[SevenNet-0 (machine-learned potential)] V6AlSn (Pm-3): polycrystalline longitudinal sound velocity = 5.648 km s⁻¹, v_t (polycrystal) = 2.669 km s⁻¹, elastic-constant Debye temperature T_D = 365.7 K
[Stillinger-Weber (force field)] Cd3Zn5S4Se4 (P3m1): bulk modulus B_0 = 71 GPa
[r2SCAN+SOC] Cu7Ag2 (P-31m) (remark: doubtful): electronic DOS in a window of about ±0.2 eV centered on the Fermi energy = 0.252 states/eV per atom
[DFT-r2SCAN] Mn4CoAl5 (P4/mmm), +1% biaxial strain in the (001) plane, other dimensions held: avg. NN distance r_NN = 2.586 Å, shortest Mn–neighbor distance in the first coordination shell = 2.635 Å, distance from manganese to the furthest atom in its first coordination sphere = 2.780 Å
[MACE-MPA-0+D3(BJ) (machine-learned potential)] C5FeO5 (C2/c): atomic volume = 16.3 Å³ per atom; vs lab value: volume = 16.01 Å³/atom (diffraction)
[PBEsol+U+SOC] GdNbO4 (C2/c), +1% biaxial strain in the (001) plane: largest on-site spin moment = 6.807 Bohr magnetons, magnitude of the largest atomic orbital magnetic moment = 0.008 Bohr magnetons
[DFT-HSE06] Cu3AlS4 (I-42m): computed E_gap = 0.00 eV
[DFT (LDA)] C10H10Br6IN2P (C2/m) (remark: doubtful): harmonic mean of the directional hole effective masses = 1.335 m_e